According to DFT (PBE), NaInB2C2 [P-3m1] (at p = 3 GPa) has a theoretical VBM–CBM gap of 0.00 eV. According to DFT (PBE), ZnCdNi4O8 [I-4m2] has a magnetic moment of 0.29 Bohr magnetons per atom. According to DFT (PBE), Ni2CuAg [Amm2] (remark: doubtful: it includes the strain energy of another functional's geometry) has a formation energy from the elements of 0.24 eV atom⁻¹. According to DFT (PBEsol), CuGaSe2 [P4/mmm] (uniaxial [001] strain of -3%) has a volume per atom of 17.4 Å^3/atom. Measurements on unstrained CuGaSe2 (I-42d) find a volume of 21.76 Å³/atom (293 K, diffraction). According to HSE06@PBE, In2S3 [Cc] has a theoretical VBM–CBM gap of 1.94 eV. Experiment gives In2S3 (beta, tetragonal, I41/amd) a band gap of 2.0 eV (single crystal, optical absorption). At the LAK level, FePb2TaO6 [Fm-3m] (uniaxial [001] strain of -3%) (remark: not the ground state) shows a maximum spin magnetic moment on a single atom of 4.183 μB. Measurements on unstrained FePb2TaO6 (alloy, R3m) find an ordered moment of 3.08 μB (for Fe, 10 K, neutron powder diffraction). At the DFT-LDA level, half-Heusler LuNiSb [F-43m] shows a lowest zone-centre optic mode frequency (negative when imaginary) of 167.3 1/cm. At the B3LYP level, SnGeSeTe [R3m] (+1.5% biaxial strain in the (0001) plane) (remark: doubtful: the step to a band edge, which was taken from another method's bands, may not hold here) shows a theoretical VBM–CBM gap of 0.88 eV.